Computed values

Task: estimate the HSE06 result for Sr₃Fe₂O₄I₂ [I4/mmm, #139].
Answer: net magnetization 0.73 μB per atom

Q: What does r2SCAN give for TiV3O8 [Pm]?
A: The net magnetization is 0.25 μB per atom.

Q: What does PBEsol give for MnFeCo₂Ni [Fmm2, #42] (ε_biax = +2.4% in the (001) plane, all other strains zero)?
A: The net magnetization is 1.55 μB per atom.

Task: estimate the LDA result for CrPTe₃ [C2/m, #12] ((001)-plane biaxial strain: +2%).
Answer: net magnetization 0.54 μB per atom

Q: What does PBEsol give for a two-dimensional structure of AmOBr (biaxial strain ε∥ = +0.75%)?
A: The net magnetization is 2.00 μB per atom.

Q: What does PBEsol give for Ti₃Au₅ [P4/mmm, #123] ([001], [100] shear strain component = +2.25%) (remark: doubtful: the run may have ended in a false, metastable or unconverged electronic or spin state)?
A: The net magnetization is 0.00 μB per atom.

Task: estimate the PBEsol result for Sr₂MnO₃ [C2/c, #15] ((001)-plane biaxial strain: +1%) (remark: not the ground state).
Answer: net magnetization 0.83 μB per atom

Task: estimate the LDA result for MoPt₃ [Pm3̄m, #221] ((001)-plane biaxial strain: -1.5%).
Answer: net magnetization 0.00 μB per atom

Task: estimate the TPSS result for FeBiO₄ [I4₁md, #109].
Answer: net magnetization 0.51 μB per atom

Task: estimate the PBEsol+SOC result for AuCuFe2O4 [P-6m2].
Answer: net magnetization 1.05 μB per atom

Task: estimate the PBEsol result for Fe3Se4 [C2/m] (-2% uniaxial strain along [100]).
Answer: net magnetization 0.29 μB per atom
In experiments on unstrained Fe3Se4 (C2/m), the saturation moment per atom is 0.1286 μB (powder, experimental value quoted from Lambert-Andron 1969).

Task: estimate the HSE06 result for SrMg₂NiF₈ [P2/m, #10] (parallel spins).
Answer: net magnetization 0.17 μB per atom

Task: estimate the HSE06 result for ScCo₂ [Fd3̄m, #227].
Answer: net magnetization 0.65 μB per atom

Task: estimate the HSE06 result for Ba2NiO4 [Fd-3m].
Answer: net magnetization 0.57 μB per atom

Task: estimate the WC result for ScMnPt₂ [P4/mmm, #123] ((001)-plane biaxial strain: -3.6%).
Answer: net magnetization 0.93 μB per atom

Q: What does r2SCAN give for Mn3B7O13Br [F-43c] (spins parallel)?
A: The net magnetization is 0.62 μB per atom.

Task: estimate the r2SCAN+SOC result for infinite-layer nickelate GdNiO₂ (at 4 GPa).
Answer: net magnetization 1.98 μB per atom

Q: What does PBEsol give for Co₃Pd₂ [P3̄m1, #164]?
A: The net magnetization is 1.07 μB per atom.

Q: What does LDA give for VMo2S4 [C2/m]?
A: The net magnetization is 0.28 μB per atom.

Q: What does HSE06 give for FrCrS₂ [R3̄m, #166]?
A: The net magnetization is 0.75 μB per atom.

Q: What does PBEsol give for monoclinic FeNbO4 [P2/c] (+2% biaxial strain in the (001) plane, other dimensions held)?
A: The net magnetization is 0.83 μB per atom.

Q: What does LDA give for CrCu2ZnN [P4/mmm] (-3% biaxial strain in the (001) plane)?
A: The net magnetization is 0.19 μB per atom.

Task: estimate the WC result for MnCo₇ [Fm3̄m, #225] ((001)-plane biaxial strain: +2%).
Answer: net magnetization 1.56 μB per atom

Q: What does PBEsol give for Ba₂MnB₂O₆ [R3̄m, #166] (remark: not the ground state)?
A: The net magnetization is 0.45 μB per atom.

Task: estimate the r2SCAN result for Fe₁₄CoPt [I4/mmm, #139].
Answer: net magnetization 2.44 μB per atom

Q: What does SCAN+rVV10 give for W₂VS₄Se₂ [P3m1, #156] (spin-polarized, FM)?
A: The net magnetization is 0.11 μB per atom.

Q: What does PBEsol give for Ta4RuCo7 [P2/m] (-1.2% biaxial strain in the (001) plane)?
A: The net magnetization is 0.13 μB per atom.

Task: estimate the PBEsol result for MnCr₄Al [F4̄3m, #216] (using the WCr₄Al cell parameters).
Answer: net magnetization 0.23 μB per atom

Q: What does MS1 give for Mo₃VSe₃Te₅ [P3m1, #156] (at 6 GPa)?
A: The net magnetization is 0.07 μB per atom.

Q: What does HSE06 give for Ca2CrO4 [I4/mmm] (spins alternating (101) planes)?
A: The net magnetization is 0.00 μB per atom.

Q: What does PBEsol give for Sc2IrCo [Fm-3m]?
A: The net magnetization is 0.07 μB per atom.

Q: What does SCAN+rVV10 give for MnFeGe [Pmmn] (+0.8% biaxial strain in the (001) plane)?
A: The net magnetization is 1.75 μB per atom.